First-principles data

VS (P-6m2), Ti substituting for V, 1 in 18 | LDA (remark: doubtful: it includes the strain energy of another functional's geometry) | substitutional energy: -0.99 eV
PdNi2Ge2 (Pm), (010) surface, 5.5 Å film | r²SCAN | mean distance to the closest neighbouring atom: 2.372 Å | slab thickness d between the centres of the outermost atoms: 4.286 Å | shortest interatomic contact: 2.321 Å
VAu (P2₁/m), (010) surface plane, 8.2 Å thick layer | r2SCAN+SOC | work function Φ: 4.25 eV
PbFAt, Ge substituting for Pb in a sheet, 1 in 8 | HSE06 | calculated largest eigenvalue gap in the neighborhood of the Fermi level: 2.232 eV | calculated energy of the lowest unoccupied state relative to the highest occupied state: 2.232 eV
ScAuZnIn (F-43m), (110) surface, 7.0 Å film | r2SCAN+SOC | work function Φ: 4.24 eV
MgRh2 (Fd-3m) | optB88-vdW (remark: doubtful: it includes the strain energy of another functional's geometry) | E_f: -0.10 eV/atom
Sr₂Bi₂O₅ (P2₁/c), Sb(Bi), 1 out of 8 | r²SCAN | substitutional energy: -0.62 eV
Ba₂PbCaSe₃S (P1) | PBEsol | E_f: -1.67 eV/atom
BaSrCrO₄ (P2₁/m), (100) surface plane, 11.1 Å thick layer | PBEsol | magnetic moment per atom: 0.29 μB per atom
NbMoPd₄ (Pmmm), (110) surface plane, 9.0 Å thick layer | PBEsol | surface energy γ: 2.13 J/m²
SrPO₃F (P2₁/c) | r²SCAN | a-axis length: 6.706 Å | unit cell dimension b: 7.117 Å | lattice parameter c: 8.724 Å [lab value: a = 6.717, b = 7.118, c = 8.67 Å (293 K, powder X-ray diffraction, on the paper's own axes)]
CrAuSe₄ (P2/m) | PBEsol+DMFT | long-time d-shell moment in the paramagnet (maximum over sites): 3.242 Bohr magnetons | largest instantaneous d-shell magnetic moment: 3.459 Bohr magnetons